Compound	Space group	Case	Method	Result	observed
BaMn₂N₃	#63	-	DFT-r2SCAN	lattice parameter a 7.693 Å; b 9.957 Å; length of lattice vector c 4.715 Å; ρ 5.319 g/cm³; mean NN distance 1.997 Å	-
ScInTe₃	#36	uniaxial strain ε = -3% along [100]	HSE06+D3	lattice parameter a 4.162 Å; b 22.24 Å; length of lattice vector c 7.097 Å; ρ 5.486 g/cm³; mean NN distance 2.793 Å; d_min(Te–first shell) 2.733 Å	-
URuB₄	#65	uniaxial strain ε = +2% along [001]	DFT-r2SCAN	lattice parameter a 7.263 Å; b 9.316 Å; length of lattice vector c 3.587 Å; ρ 10.46 g/cm³; mean NN distance 1.975 Å; d_min(U–first shell) 2.636 Å	-
Hf₂TiSiC₄	#156	ordered, space group P3m1, 20% unlike pairs	DFT-HSE06	lattice parameter a 3.398 Å; length of lattice vector c 10.95 Å; ρ 7.293 g/cm³; mean NN distance 2.016 Å	-
NaCuCdS₂	#156	external pressure of 6 GPa	DFT-HSE06	lattice parameter a 3.902 Å; length of lattice vector c 6.951 Å; ρ 4.765 g/cm³; mean NN distance 2.460 Å; d_min(Cd–first shell) 2.483 Å; longest Cd–X distance (X = first-shell neighbor) 2.516 Å	-
ordered Ba₂Sr₀.₅Ca₀.₅NBi	#65	-	DFT-r2SCAN	lattice parameter a 10.27 Å; ρ 5.903 g/cm³; mean NN distance 2.866 Å	-
palmierite-type Ba₃Nb₂O₈	#166	-	DFT-HSE06	lattice parameter a 6.093 Å; length of lattice vector c 21.19 Å; ρ 5.308 g/cm³; mean NN distance 2.019 Å	a = 6.048, c = 21.289 Å (diffraction)
Hf₂Ti₂In	#47	-	DFT-r2SCAN	lattice parameter a 3.207 Å; b 4.058 Å; length of lattice vector c 15.47 Å; ρ 9.365 g/cm³; mean NN distance 2.964 Å; d_min(Hf–first shell) 2.927 Å	-